{"compound": "copper", "method": "DFT (PBEsol)", "volume [Å³/atom]": 11.4, "experiment": "volume = 11.58 Å³/atom (diffraction)"}
{"compound": "Ga2Zn", "space_group": "P4/mmm", "method": "DFT (PBE)", "volume [Å³/atom]": 18.3}
{"compound": "FeMgTe2", "space_group": "P-4m2", "method": "DFT (PBEsol)", "remark": "not the ground state", "volume [Å³/atom]": 30.1}
{"compound": "WMo2S6", "space_group": "Cm", "system": "+1.5% uniaxial strain along [010]", "method": "optB88-vdW", "volume [Å³/atom]": 18.6}
{"compound": "SnSiO4", "space_group": "P2", "system": "+0.75% axial strain in the [010] direction", "method": "PET-OMat-S (machine-learned potential)", "volume [Å³/atom]": 15.9}
{"compound": "CuFeSr2O6", "space_group": "Fm-3m", "system": "-1.2% axial strain in the [111] direction", "method": "DFT (PBEsol)", "volume [Å³/atom]": 11.0}
{"compound": "LaYN2", "space_group": "P-1", "method": "PET-OMAD-S (machine-learned potential)", "volume [Å³/atom]": 16.3}
{"compound": "fluorite titanium(IV) oxide", "space_group": "Fm-3m", "system": "at p = 6 GPa", "method": "r2SCAN meta-GGA", "volume [Å³/atom]": 9.0, "experiment": "TiO2 (P42/mnm) at ambient pressure: volume = 10.41 Å³/atom (diffraction)"}
{"compound": "2H-WSe2", "space_group": "P63/mmc", "system": "-1.2% biaxial strain in the (0001) plane", "method": "DFT-LDA", "volume [Å³/atom]": 19.1, "experiment": "unstrained WSe2 (P63/mmc): volume = 20.15 Å³/atom (diffraction)"}
{"compound": "CuPt-ordered AlGaAs2", "space_group": "R3m", "system": "-3% axial strain in the [1-100] direction", "method": "PET-OMat-S (machine-learned potential)", "volume [Å³/atom]": 23.3}
{"compound": "PbGaCr6", "space_group": "Pm-3", "method": "DFT (PBE)", "volume [Å³/atom]": 13.4}
{"compound": "GaTlSeTe", "space_group": "P3m1", "system": "ε_biax = -3.6% in the (0001) plane", "method": "PET-OMat-S+D3(BJ) (machine-learned potential)", "volume [Å³/atom]": 28.7}
{"compound": "Mo3TaN4", "space_group": "P-3m1", "method": "DFT-LDA", "volume [Å³/atom]": 9.9}
{"compound": "ReTa3S8", "space_group": "P-6m2", "system": "at p = 1.5 GPa", "method": "PBE+D3(BJ)", "volume [Å³/atom]": 17.9}
{"compound": "NbWC2", "space_group": "Pmmm", "system": "at 3 GPa", "method": "revPBE", "volume [Å³/atom]": 12.1}
{"compound": "PdSr2O3", "space_group": "Immm", "system": "ε_biax = +2.4% in the (001) plane", "method": "r2SCAN meta-GGA", "volume [Å³/atom]": 15.7, "experiment": "unstrained PdSr2O3 (Immm): volume = 15.05 Å³/atom (diffraction)"}
{"compound": "wurtzite indium monoantimonide", "space_group": "P63mc", "method": "DFT-LDA", "volume [Å³/atom]": 33.4, "experiment": "InSb (F-43m): volume = 34.12 Å³/atom (diffraction)"}
{"compound": "zinc-blende GaN", "space_group": "F-43m", "system": "+2.4% biaxial strain in the (001) plane", "method": "MACE-MPA-0 (machine-learned potential)", "volume [Å³/atom]": 11.9, "experiment": "unstrained GaN (P63mc): volume = 11.52 Å³/atom (diffraction)"}
{"compound": "MoWGeSi3", "space_group": "Amm2", "system": "-1.5% axial strain in the [001] direction", "method": "DFT (PBE)", "volume [Å³/atom]": 13.9}
{"compound": "MgCu2SiO4", "space_group": "P-3m1", "system": "at p = 3 GPa", "method": "SevenNet-0 (machine-learned potential)", "volume [Å³/atom]": 10.6}
{"compound": "C", "space_group": "Ia-3", "method": "r2SCAN meta-GGA", "volume [Å³/atom]": 5.6, "experiment": "C (Fd-3m): volume = 5.67 Å³/atom (323 K, diffraction)"}
{"compound": "Hf5Ge3", "space_group": "P63/mcm", "system": "ε_biax = -1% in the (10-10) plane", "method": "PET-OMat-S (machine-learned potential)", "volume [Å³/atom]": 19.0}
{"compound": "MgZn4O5", "space_group": "I-4", "system": "+1% biaxial strain in the (001) plane", "method": "DFT (PBEsol)", "volume [Å³/atom]": 11.9}
{"compound": "rhombohedral chromic bromide", "system": "-0.5% axial strain in the [1-100] direction", "method": "rev-vdW-DF2", "volume [Å³/atom]": 26.2, "experiment": "unstrained CrBr3 (R-3): volume = 25.74 Å³/atom (diffraction)"}
{"compound": "silicon(IV) oxide", "space_group": "C2/c", "system": "-2.25% axial strain in the [100] direction", "method": "r2SCAN meta-GGA", "volume [Å³/atom]": 14.5, "experiment": "unstrained SiO2 (P3221): volume = 12.56 Å³/atom (diffraction)"}
{"compound": "Al2Co9Ir", "space_group": "P-3m1", "system": "at p = 2.5 GPa", "method": "DFT (PBEsol)", "volume [Å³/atom]": 11.0}
{"compound": "gallium monoarsenide", "system": "ε_biax = -0.8% in the (001) plane", "method": "Tersoff (force field)", "volume [Å³/atom]": 22.4, "experiment": "unstrained GaAs (F-43m): volume = 22.59 Å³/atom (diffraction)"}
{"compound": "AlGa4AsPSb3", "space_group": "P1", "method": "r2SCAN meta-GGA", "volume [Å³/atom]": 25.7}
{"compound": "Al4NiAg3", "space_group": "R3", "method": "DFT (PBEsol)", "volume [Å³/atom]": 15.1}
{"compound": "VTaO4", "space_group": "P2/m", "method": "PET-OMat-S (machine-learned potential)", "remark": "not the ground state", "volume [Å³/atom]": 11.5}
{"compound": "CdCaAsBr", "space_group": "Pmm2", "system": "at p = 1 GPa", "method": "DFT (PBE)", "volume [Å³/atom]": 34.4}
{"compound": "Cu3Ni2", "space_group": "C2/m", "system": "ε_biax = +2% in the (001) plane", "method": "MACE-MPA-0 (machine-learned potential)", "volume [Å³/atom]": 11.7}